GeO₅Sr₃ [P4̄3m] (under 10 GPa pressure) was studied in DFT-HSE06, where its calculated band gap equals 4.08 eV.

Within DFT-HSE06, Ni₂SnZr [P6₃/mmc] (cell parameters taken from ZrNi₂Al) is found to have a calculated band gap of 0.00 eV. Experiment gives unstrained Ni2SnZr (Heusler, Fm-3m) a band gap of 0 eV (a metal, no gap).

Within r2SCAN+SOC, C₄Hf₃Ta [Pm3̄m] is found to have a calculated band gap of 0.00 eV.

Within rev-vdW-DF2, MgHg4Se5 [R3m] (on the lattice of MgCd4Se5) is found to have a calculated band gap of 0.00 eV.

rock-salt rubidium chloride was studied in WC, where its calculated band gap equals 4.92 eV. In experiments on it, the band gap is 8.5 eV (rock salt, mostly low-temperature values).

Mg5SSe3Te [R3m] was studied in DFT-r2SCAN, where its calculated band gap equals 2.10 eV.

ordered Ta₂Ge₀.₅Si₀.₅ [I422] (cell parameters taken from Hf₄GeSi) was studied in HSE12, where its calculated band gap equals 0.00 eV.

wurtzite BeO [P63mc] (-1% biaxial strain in the (10-10) plane) was studied in r2SCAN+D3(BJ), where its calculated band gap equals 8.79 eV. Experiment gives unstrained BeO (wurtzite, P63mc) a band gap of 10.6 eV.

Within DFT-HSE06, HfIn₆Sc₄Ti [I4/mmm] (under biaxial strain of +2.25% in the (001) plane, other dimensions fixed) is found to have a calculated band gap of 0.00 eV.

Within HSE06+D3(BJ), H₄Hf₂SSe₃ [Cm] is found to have a calculated band gap of 1.23 eV.

Within SCAN, NTi₄ [Pm3̄m] is found to have a calculated band gap of 0.00 eV.

Within DFT-HSE06, ordered Mg₀.₂₅Zn₀.₇₅Te [P4̄2m] (cell parameters taken from MnZn₃Te₄) is found to have a calculated band gap of 2.31 eV. In experiments on unstrained Mg0.25Zn0.75Te (alloy, F-43m), the band gap is 2.4 eV (UV-vis-NIR transmittance).

Al₅Bi₂PSb₂ [R3m] ((0001)-plane biaxial strain: +1.6%) was studied in DFT-r2SCAN (remark: doubtful: the gap is so narrow that the bands may be crossed or inverted), where its calculated band gap equals 0.14 eV.

Within DFT-HSE06, Ga₃Sc₄Si₅ [Cm] is found to have a calculated band gap of 0.00 eV.

Within r2SCAN-L, Ga₃PdSr [I4mm] is found to have a calculated band gap of 0.00 eV.

Within DFT-PBEsol, ordered Mg₀.₅Zn₀.₅O [P3m1] ((0001)-plane biaxial strain: +1%) is found to have a calculated band gap of 1.57 eV. As measured, Mg0.5Zn0.5O (alloy) has a band gap of 4.5 eV (film).

B₃CTi₂Zr₄ [C2] was studied in WC, where its calculated band gap equals 0.00 eV.

Within r2SCAN+SOC, ditungsten nitride (W₂N) [P6₃/mmc] ((101̄0)-plane biaxial strain: +1.5%) is found to have a calculated band gap of 0.00 eV.

ordered Ga₁.₅Al₀.₅O₃ [R3̄] was studied in PBE0, where its calculated band gap equals 5.58 eV. In the lab, Ga1.5Al0.5O3 (alloy, monoclinic beta, C2/m) shows a band gap of 5.15 eV (film, XPS energy loss onset).

Within LDA+U, aluminum vanadate (AlVO₄) [F4̄3m] (under 4.5 GPa pressure) is found to have a calculated band gap of 3.60 eV.

arsenic trioxide (As₂O₃) [P31c] (under 5 GPa pressure) was studied in HISS, where its calculated band gap equals 4.27 eV. In experiments on As2O3 (monoclinic, P21/c) at ambient pressure, the band gap is 4.0 eV.

Within DFT-HSE06, As₂BaCa₂ [P3̄m1] is found to have a calculated band gap of 2.07 eV.

LuMoN₃ [Ama2] was studied in r2SCAN+rVV10, where its calculated band gap equals 1.20 eV.

Within DFT-PBEsol, 33R-SiC [R3m] (-1.5% biaxial strain in the (0001) plane) is found to have a calculated band gap of 1.79 eV. As measured, unstrained SiC (33R, R3m) has a band gap of 3.0 eV (4.2 K).

Ag₃K₃P₂ [R3̄m] was studied in DFT-HSE06, where its calculated band gap equals 1.81 eV.

Within DFT-HSE06, CCa₂Ge₂Os₂ [C2/m] (cell parameters taken from Ca₂Fe₂Ge₂C) is found to have a calculated band gap of 0.00 eV.

MoIr2Ga [P4/mmm] was studied in DFT-HSE06, where its calculated band gap equals 0.00 eV.

As₂Ge₂Te₅ [P3̄m1] ((101̄0)-plane biaxial strain: -0.8%) was studied in B1WC, where its calculated band gap equals 0.72 eV.

CdF₆Na₂Zn [Fm3̄m] was studied in evGW0@r2SCAN, where its calculated band gap equals 7.04 eV.

Within DFT-PBEsol, NiTiZr [P4/nmm] (cell parameters taken from ZrTiPd) is found to have a calculated band gap of 0.00 eV.

Within rev-vdW-DF2, ZnTe [P3m1] is found to have a calculated band gap of 1.09 eV. In the lab, ZnTe (phase not stated) shows a band gap of 2.26 eV (300 K, direct; zincblende and wurtzite not distinguished).

FrGaO₂ [I4̄2d] ((001)-plane biaxial strain: -1.2%) was studied in HSE12, where its calculated band gap equals 5.07 eV.